{"formula": "neptunium(III) chloride", "sg": "P6_3/m, #176", "case": "ε_[0001] = +1.5%, uniaxial", "xc": "GGA-PBEsol", "unit-cell parameter a [angstrom]": 7.238, "lattice constant c [angstrom]": 4.257, "density [g cm⁻³]": 5.904, "nearest-neighbor distance averaged over all atoms [angstrom]": 2.852, "distance from chlorine to the closest atom in its first coordination shell [angstrom]": 2.852, "longest Cl–neighbour distance in the first coordination sphere [angstrom]": 2.864, "experiment": "unstrained NpCl3 (P63/m): density 5.58 g/cm³ (given as specific gravity); unstrained NpCl3 (hexagonal, P63/m): a = 7.42, c = 4.282 Å"}
{"formula": "FeCo7", "sg": "Fm-3m, #225", "case": "(001) biaxial strain, ε = -1%", "xc": "GGA-PBEsol", "density of states within about 0.2 eV of the Fermi energy [states/eV per atom]": 1.061, "spin polarisation of the electronic states near the Fermi level [%]": -65.74, "largest single-site spin moment (m_max) [μ_B]": 2.470, "MCA energy (positive for easy-axis anisotropy) [meV per atom]": -0.003, "Ku [MJ/m³]": -0.051, "orbital magnetic moment of the most magnetic element [μ_B]": 0.049}
{"formula": "Sn2GeSiO8", "sg": "I-4", "xc": "PBE0@PBE", "calculated band gap [eV]": 4.16}
{"formula": "MoW3Te8", "sg": "Cm", "xc": "HSE12s", "density of states within about 0.4 eV of the Fermi energy [states/eV per atom]": 0.165}
{"formula": "C8H18N2Te4", "sg": "C2/m, #12", "xc": "r2SCAN+D3(BJ)", "density [g cm⁻³]": 2.390, "nearest-neighbor distance averaged over all atoms [angstrom]": 1.229, "unit-cell parameter a [angstrom]": 17.19, "cell length b [angstrom]": 7.196, "lattice constant c [angstrom]": 7.425, "conventional-cell β [degrees]": 99.08}
{"formula": "Ir4As4TeS3", "sg": "R3, #146", "xc": "GGA-PBEsol", "remark": "without LO-TO splitting", "ω_max(Γ) [cm-1]": 357}
{"formula": "WTiIr2O8", "sg": "Cmm2, #35", "case": "(100) biaxial strain, ε = -1%", "xc": "GGA-PBEsol", "average volume per atom [Å³ per atom]": 10.7}
{"formula": "aluminium", "sg": "Ia-3, #206", "xc": "r²SCAN", "density of states within about 0.2 eV of the Fermi energy [states/eV per atom]": 0.637}
{"formula": "AuZn3", "sg": "Pmm2", "case": "on the lattice of AuAg3", "xc": "PET-OMAD-S (machine-learned potential)", "G_VRH [GPa]": 16.96, "Hill Young's modulus EH [GPa]": 45.80, "Hill-averaged Poisson ratio": 0.350, "polycrystalline P-wave velocity [km s⁻¹]": 2.743, "speed of sound (shear waves, polycrystal) [km s⁻¹]": 1.317, "elastic Debye temperature θD [K]": 172.5}
{"formula": "C40H60N2O6", "sg": "P-1, #2", "case": "1 GPa", "xc": "non-SCC DFTB+LJ (tight binding)", "calculated band gap [eV]": 1.40, "experiment": "C40H60N2O6 (P-1): optical gap 1.91 eV (film, optical absorption)"}
{"formula": "IrAu7", "sg": "Fm-3m, #225", "xc": "r²SCAN", "density of states within about 0.2 eV of the Fermi energy [states/eV per atom]": 0.533}
{"formula": "ZrNbCoSi2", "sg": "I-4m2, #119", "xc": "HSE", "density of states within about 0.2 eV of the Fermi energy [states/eV per atom]": 0.326, "spin polarisation of the electronic states near the Fermi level [%]": 16.20, "largest single-site spin moment (m_max) [μ_B]": 1.884}
{"formula": "Sn3Ge2Si3", "sg": "P3m1", "xc": "GFN1-xTB (tight binding)", "G_VRH [GPa]": 18.13, "Hill Young's modulus EH [GPa]": 49.39, "elastic modulus C11 [GPa]": 79.33, "elastic modulus C12 [GPa]": 49.63, "elastic modulus C13 [GPa]": 42.22, "elastic modulus C33 [GPa]": 112.8}
{"formula": "In5Ga3Te8", "sg": "Pm", "case": "+1% biaxial strain in the (001) plane", "xc": "GGA-PBEsol", "avg. in-plane stress (+ = tension) [GPa]": 0.913}
{"formula": "BaSr3Pt4Te4", "sg": "C2/m, #12", "case": "ε_[010] = -1%, uniaxial", "xc": "r2SCAN+D3(BJ)-ATM", "average volume per atom [Å³ per atom]": 26.7}
{"formula": "C8H14O6Te2", "sg": "P-1, #2", "xc": "rVV10", "compression modulus [GPa]": 19}
{"formula": "Nb5TaC3N3", "sg": "P3m1, #156", "xc": "HSE", "remark": "doubtful: it includes the strain energy of another functional's geometry", "heat of formation [eV per atom]": -0.81}
{"formula": "thallous nitrite", "sg": "P3_121, #152", "case": "(0001) biaxial strain, ε = +2.4%", "xc": "GGA-PBEsol", "average volume per atom [Å³ per atom]": 16.3}
{"formula": "MoW3S8", "sg": "Imm2", "case": "-0.5% uniaxial strain along [100]", "xc": "PET-OMat-S+D3(BJ) (machine-learned potential)", "strain energy [meV per atom]": 0.293, "applied uniaxial stress (σ > 0 for tension) [GPa]": -1.086}
{"formula": "Ti4CoGa3", "sg": "P4/mmm, #123", "xc": "r2SCAN+rVV10", "density of states within about 0.2 eV of the Fermi energy [states/eV per atom]": 0.774}
{"formula": "RaAs2O6", "sg": "P-31m, #162", "xc": "TPSS", "calculated minimum direct band gap [eV]": 4.046}
{"formula": "iron(III) oxide bromide", "sg": "P2/c, #13", "xc": "r2SCAN+rVV10", "magnetic moment [μB per atom]": 0.00}
{"formula": "Ca2CuAgNiO2S2", "sg": "I-4m2", "xc": "GGA-PBEsol", "calculated band gap [eV]": 0.00}
{"formula": "C12H4Cl4S4", "sg": "P2_1/c, #14", "case": "3 GPa", "xc": "rVV10", "average volume per atom [Å³ per atom]": 12.8, "experiment": "C12H4Cl4S4 (P21/c) at ambient pressure: volume 14.94 Å³/atom (123 K, diffraction)"}